First-principles data

rhombohedral intermetallic La₄CuAg₂In (space group No. 166) by r2SCAN -> a-axis length 5.401 angstrom, cell parameter along the c axis 26.21 angstrom, density 7.145 g/cm^3, avg. NN distance r_NN 3.173 angstrom
triclinic C₄₈H₂₀Cl₄ (space group No. 2), pressure: 2 GPa by r2SCAN+D3(BJ) (remark: doubtful: two programs disagree under rVV10) -> a-axis length 3.690 angstrom, cell parameter along the c axis 14.50 angstrom [experimental value: C48H20Cl4 (P-1): a = 4.074, b = 14.151, c = 14.771 Å (single crystal, 200 K, single-crystal X-ray diffraction, on the paper's own axes)]
full-Heusler FeCo₂Ga by PBEsol -> a-axis length 5.660 angstrom, density 8.918 g/cm^3, avg. NN distance r_NN 2.451 angstrom, shortest bond length from Fe to its first coordination sphere 2.451 angstrom, maximum first-shell bond length around iron 2.451 angstrom [experimental value: a = 5.737 Å (298 K)]
monoclinic Hf₃PtS₂Se₆ (space group No. 10) by HSE06+D3 -> a-axis length 6.300 angstrom, unit-cell parameter b 3.681 angstrom, cell parameter along the c axis 12.38 angstrom, density 7.340 g/cm^3, avg. NN distance r_NN 2.562 angstrom, conventional unit-cell parameter β 90.91 degrees
InGaSTe (space group Ima2), at 6 GPa by r2SCAN -> a-axis length 6.620 angstrom, unit-cell parameter b 7.450 angstrom, cell parameter along the c axis 7.629 angstrom, density 6.076 g/cm^3, avg. NN distance r_NN 2.706 angstrom, maximum first-shell bond length around gallium 3.310 angstrom
Sr2NiAuAl4 (space group Amm2), -2% biaxial strain in the (001) plane by r2SCAN -> a-axis length 7.167 angstrom, unit-cell parameter b 4.085 angstrom, cell parameter along the c axis 11.75 angstrom, density 5.202 g/cm^3, avg. NN distance r_NN 2.628 angstrom, shortest bond length from Al to its first coordination sphere 2.411 angstrom
rhombohedral zinc indium selenide (ZnIn₂Se₄) (space group No. 160) by HSE06+D3 -> a-axis length 4.044 angstrom, cell parameter along the c axis 38.91 angstrom, density 5.521 g/cm^3, avg. NN distance r_NN 2.559 angstrom, shortest bond length from Se to its first coordination sphere 2.416 angstrom, maximum first-shell bond length around selenium 2.825 angstrom [experimental value: ZnIn2Se4 (defect chalcopyrite, I-4): density 5.44 g/cm³]
tetragonal Pt₂Ge₂SSe₃ (space group No. 139), pressure: 4 GPa by r2SCAN -> a-axis length 5.277 angstrom, cell parameter along the c axis 10.38 angstrom, density 9.237 g/cm^3, avg. NN distance r_NN 2.569 angstrom, average of the 6 shortest interatomic distances from the Pt site 2.624 angstrom
monoclinic SbCl₅ (space group No. 14) by r2SCAN+D3(BJ) -> a-axis length 9.544 angstrom, unit-cell parameter b 11.86 angstrom, cell parameter along the c axis 12.25 angstrom, density 3.020 g/cm^3, avg. NN distance r_NN 2.369 angstrom, conventional unit-cell parameter β 108.5 degrees
L12 Fe₃Ge by PBEsol -> a-axis length 3.584 angstrom, density 8.664 g/cm^3, avg. NN distance r_NN 2.534 angstrom [experimental value: a = 3.66 Å (cubic L1_2 (ε1))]
orthorhombic Si₂CN₄ (space group No. 41), -1% uniaxial deformation along [010] by HSE06 -> a-axis length 5.524 angstrom, unit-cell parameter b 13.76 angstrom, cell parameter along the c axis 4.870 angstrom, density 2.229 g/cm^3, avg. NN distance r_NN 1.485 angstrom, shortest bond length from N to its first coordination sphere 1.196 angstrom [experimental value: Si2CN4 (Aea2): a = 5.44, b = 13.58, c = 4.81 Å (powder, diffraction, on the paper's own axes)]
tetragonal NaLiRaSnSe₄ (space group No. 82), -2.4% (001) biaxial strain by HSE06 -> a-axis length 7.196 angstrom, cell parameter along the c axis 8.904 angstrom, density 4.974 g/cm^3, avg. NN distance r_NN 2.673 angstrom, shortest bond length from Ra to its first coordination sphere 3.390 angstrom, maximum first-shell bond length around radium 3.615 angstrom
tetragonal intermetallic Ti₃MnFe₂ (space group No. 123) by PBEsol -> a-axis length 2.927 angstrom, cell parameter along the c axis 8.802 angstrom, density 6.832 g/cm^3, avg. NN distance r_NN 2.530 angstrom
YbPdAs (space group P-62m) by r2SCAN (remark: doubtful: two programs disagree under PBEsol) -> a-axis length 6.834 angstrom, cell parameter along the c axis 4.191 angstrom, shortest bond length from Pd to its first coordination sphere 2.654 angstrom [experimental value: a = 6.963, c = 3.917 Å (hexagonal ZrNiAl-type, 4 K, powder neutron diffraction)]
orthorhombic ordered Sc₂Te₀.₇₅Se₀.₂₅ (space group No. 38) by PBEsol -> a-axis length 5.673 angstrom, unit-cell parameter b 5.673 angstrom, cell parameter along the c axis 15.77 angstrom, density 5.376 g/cm^3, avg. NN distance r_NN 2.850 angstrom
tetragonal intermetallic Mo₄CrMn₃ (space group No. 123) by r2SCAN (remark: doubtful) -> a-axis length 3.034 angstrom, cell parameter along the c axis 12.26 angstrom, density 8.841 g/cm^3, avg. NN distance r_NN 2.628 angstrom, shortest bond length from Cr to its first coordination sphere 2.601 angstrom, maximum first-shell bond length around chromium 2.601 angstrom
cubic intermetallic AgTi₇ (space group No. 225) by r2SCAN -> a-axis length 8.206 angstrom, density 5.325 g/cm^3, avg. NN distance r_NN 2.901 angstrom
SrYMg4Pt2 (space group Amm2) by r2SCAN -> a-axis length 8.267 angstrom, unit-cell parameter b 4.215 angstrom, cell parameter along the c axis 10.57 angstrom, density 5.983 g/cm^3, avg. NN distance r_NN 2.816 angstrom, shortest bond length from Y to its first coordination sphere 3.010 angstrom
Fe6BP2 (space group P-62m), no spin by r2SCAN -> a-axis length 5.516 angstrom, cell parameter along the c axis 3.356 angstrom, density 7.658 g/cm^3, avg. NN distance r_NN 2.149 angstrom
monoclinic intermetallic W₅Mo₇ (space group No. 10) by r2SCAN -> a-axis length 5.472 angstrom, unit-cell parameter b 4.479 angstrom, cell parameter along the c axis 7.742 angstrom, density 13.92 g/cm^3, avg. NN distance r_NN 2.734 angstrom, conventional unit-cell parameter β 90.04 degrees
Ga2AlN2Sb (space group P63mc) by r2SCAN+D3(BJ) -> a-axis length 3.144 angstrom, cell parameter along the c axis 22.61 angstrom, density 5.425 g/cm^3, avg. NN distance r_NN 2.044 angstrom, shortest bond length from Ga to its first coordination sphere 1.933 angstrom, maximum first-shell bond length around gallium 1.946 angstrom
BiNi2GaO6 (space group R3), -1.2% biaxial strain in the (11-20) plane by HSE06 -> a-axis length 5.101 angstrom, cell parameter along the c axis 13.81 angstrom, density 7.793 g/cm^3, avg. NN distance r_NN 1.933 angstrom, shortest bond length from Ni to its first coordination sphere 1.840 angstrom, maximum first-shell bond length around nickel 2.175 angstrom
monoclinic Cs₄Pb₄I₃Cl₉ (space group No. 6), +3% (100) biaxial strain by r2SCAN -> a-axis length 9.270 angstrom, unit-cell parameter b 4.685 angstrom, cell parameter along the c axis 17.72 angstrom, density 4.449 g/cm^3, avg. NN distance r_NN 3.037 angstrom, shortest bond length from Pb to its first coordination sphere 2.721 angstrom
Ag2CuSnTe4 (space group Fmm2) by r2SCAN -> a-axis length 8.703 angstrom, unit-cell parameter b 8.712 angstrom, cell parameter along the c axis 13.02 angstrom, density 6.113 g/cm^3, avg. NN distance r_NN 2.644 angstrom
trigonal intermetallic Co₈NiAg (space group No. 156), +1% (112̄0) biaxial strain by PBEsol -> a-axis length 2.524 angstrom, cell parameter along the c axis 20.47 angstrom, density 9.465 g/cm^3, avg. NN distance r_NN 2.427 angstrom, shortest bond length from Ni to its first coordination sphere 2.466 angstrom, maximum first-shell bond length around nickel 2.524 angstrom
SnBiS (space group C2/m), at 1.5 GPa by r2SCAN+rVV10 -> a-axis length 15.15 angstrom, unit-cell parameter b 3.487 angstrom, cell parameter along the c axis 7.253 angstrom, density 6.897 g/cm^3, avg. NN distance r_NN 2.599 angstrom, shortest bond length from Sn to its first coordination sphere 2.428 angstrom
Al4As3Sb (space group P-4m2) by HSE06 -> a-axis length 4.100 angstrom, cell parameter along the c axis 11.60 angstrom, density 3.871 g/cm^3, avg. NN distance r_NN 2.495 angstrom
monoclinic molybdenum arsenide (MoAs₂) (space group No. 12), +1.2% (001) biaxial strain by r2SCAN -> a-axis length 9.180 angstrom, unit-cell parameter b 3.366 angstrom, cell parameter along the c axis 7.713 angstrom, density 7.884 g/cm^3, avg. NN distance r_NN 2.565 angstrom, shortest bond length from As to its first coordination sphere 2.470 angstrom [experimental value: MoAs2 (C2/m): a = 9.07, b = 3.3, c = 7.73 Å (powder, X-ray diffraction, on the paper's own axes)]
tetragonal chromium cobalt germanide (CrCo₂Ge) (space group No. 123), pressure: 6 GPa by PBEsol -> a-axis length 3.885 angstrom, cell parameter along the c axis 2.941 angstrom, density 9.070 g/cm^3, avg. NN distance r_NN 2.436 angstrom, shortest bond length from Ge to its first coordination sphere 2.436 angstrom, maximum first-shell bond length around germanium 2.941 angstrom
rhombohedral intermetallic W₇Co₆ (space group No. 166), +1.2% (101̄0) biaxial strain by r2SCAN -> a-axis length 4.745 angstrom, cell parameter along the c axis 26.05 angstrom, density 15.91 g/cm^3, avg. NN distance r_NN 2.478 angstrom, shortest bond length from Co to its first coordination sphere 2.328 angstrom, maximum first-shell bond length around cobalt 2.949 angstrom
ScCoCuSn (space group F-43m) by r2SCAN -> a-axis length 6.261 angstrom, density 7.744 g/cm^3, avg. NN distance r_NN 2.711 angstrom
PbRuO3 (space group Pnma), at 6 GPa by PBEsol (remark: doubtful: the cells may differ in a second way, such as a distortion that only some of them made, so their differences needn't come from the stated change) -> a-axis length 5.467 angstrom, unit-cell parameter b 7.713 angstrom, cell parameter along the c axis 5.549 angstrom, shortest bond length from Pb to its first coordination sphere 2.409 angstrom, maximum first-shell bond length around lead 2.618 angstrom